First-principles data

crystal & symmetry & system & functional & calculated largest energy gap near the Fermi level [eV] & calculated energy gap between occupied and unoccupied states [eV] & measured \\
\hline
anatase (TiO2) & - & point defect Ge_O, 1 of 20 replaced & HSE06 & 2.217 & 1.235 & undoped TiO2 (anatase, I41/amd): band gap = 3.2 eV \\
Cd3Zn3S4Te2 & Cm, monoclinic & neutral point defect Cd_Te (next to 1 Cd and 3 Zn), 36-site supercell & HSE06 & 1.283 & 1.283 & - \\